DFT results

Zr₅C₃As₂ (R3̄m, #166) by r2SCAN -> resistivity at 300 K (a) 25 μΩ cm, resistivity at 300 K (c) 150 μΩ cm
Mg₁₇CaBa (R3m, #160) by r2SCAN -> resistivity at 300 K (a) 28 μΩ cm, resistivity at 300 K (c) 24 μΩ cm
BaNi2Al9 (P6/mmm) by r2SCAN -> resistivity at 300 K (a) 30 μΩ cm, resistivity at 300 K (c) 20 μΩ cm
Y2RuIrIn (Imm2) by PBEsol + spin-orbit coupling -> resistivity at 300 K (a) 52 μΩ cm, resistivity at 300 K (b) 48 μΩ cm, resistivity at 300 K (c) 55 μΩ cm
YNiAl4 (Cmcm) by r2SCAN -> resistivity at 300 K (a) 12 μΩ cm, resistivity at 300 K (b) 40 μΩ cm, resistivity at 300 K (c) 17 μΩ cm
Zr₅GeSb₃ (P6₃/mcm, #193) by PBEsol + spin-orbit coupling -> resistivity at 300 K (a) 79 μΩ cm, resistivity at 300 K (c) 44 μΩ cm
L12 Mn3Sb (Pm-3m) by PBEsol -> resistivity at 300 K (a) 37 μΩ cm, resistivity at 300 K (c) 27 μΩ cm
Sr2PdPt3Al4 (P-4m2) by PBEsol + spin-orbit coupling -> resistivity at 300 K (a) 23 μΩ cm, resistivity at 300 K (c) 51 μΩ cm
Zr5Te4 (I4/m) by r2SCAN -> resistivity at 300 K (a) 81 μΩ cm, resistivity at 300 K (c) 86 μΩ cm
NiNdC₂ (Amm2, #38) by r2SCAN -> resistivity at 300 K (a) 40 μΩ cm, resistivity at 300 K (b) 84 μΩ cm, resistivity at 300 K (c) 110 μΩ cm
CoPd2Pt5 (I4/mmm) by PBEsol -> resistivity at 300 K (a) 31 μΩ cm, resistivity at 300 K (b) 32 μΩ cm, resistivity at 300 K (c) 47 μΩ cm
Ni₂LaAsN (Cmcm, #63) by r2SCAN -> resistivity at 300 K (a) 36 μΩ cm, resistivity at 300 K (b) 46 μΩ cm, resistivity at 300 K (c) 34 μΩ cm; vs lab value: resistivity = 350 μΩ cm (polycrystal, 295 K, DC resistivity)
Pd₂CaP₂ (I4/mmm, #139) by r2SCAN -> resistivity at 300 K (a) 31 μΩ cm, resistivity at 300 K (c) 12 μΩ cm
SnAg₃ (Imm2, #44) by r2SCAN -> resistivity at 300 K (a) 9.2 μΩ cm, resistivity at 300 K (b) 9.9 μΩ cm, resistivity at 300 K (c) 9.0 μΩ cm; vs lab value: SnAg3 (Cu3Ti type (oP8), Pmmn): resistivity = 12.5 μΩ cm
Y₅As₄P (I4/m, #87) by r2SCAN -> resistivity at 300 K (a) 38 μΩ cm, resistivity at 300 K (c) 38 μΩ cm
YAu (Cmcm) by PBEsol + spin-orbit coupling -> resistivity at 300 K (a) 26 μΩ cm, resistivity at 300 K (b) 41 μΩ cm, resistivity at 300 K (c) 32 μΩ cm
Nb₃Si₂ (P4/mbm, #127) by r2SCAN -> resistivity at 300 K (a) 36 μΩ cm, resistivity at 300 K (c) 84 μΩ cm
In₃AuIr₂Y₃ (P6̄2m, #189) by PBEsol + spin-orbit coupling -> resistivity at 300 K (a) 95 μΩ cm, resistivity at 300 K (c) 28 μΩ cm
La3SnTe2 (Immm) by r2SCAN -> resistivity at 300 K (a) 30 μΩ cm, resistivity at 300 K (b) 26 μΩ cm, resistivity at 300 K (c) 28 μΩ cm
ZnPdY (Pnma, #62) by r2SCAN -> resistivity at 300 K (a) 26 μΩ cm, resistivity at 300 K (b) 18 μΩ cm, resistivity at 300 K (c) 64 μΩ cm
Zr₅CSb₃ (P6₃/mcm, #193) by PBEsol + spin-orbit coupling -> resistivity at 300 K (a) 210 μΩ cm, resistivity at 300 K (c) 86 μΩ cm
hexagonal OsB₂ by PBEsol + spin-orbit coupling -> resistivity at 300 K (a) 64 μΩ cm, resistivity at 300 K (c) 32 μΩ cm; vs lab value: OsB2 (orthorhombic, Pmmn): resistivity = 36 μΩ cm (ceramic, 300 K, four-probe ac resistivity)
MoW (Cmmm, #65) by r2SCAN -> resistivity at 300 K (a) 5.4 μΩ cm, resistivity at 300 K (b) 5.3 μΩ cm, resistivity at 300 K (c) 5.3 μΩ cm
D022-Ga₃Ti by r2SCAN -> resistivity at 300 K (a) 12 μΩ cm, resistivity at 300 K (c) 13 μΩ cm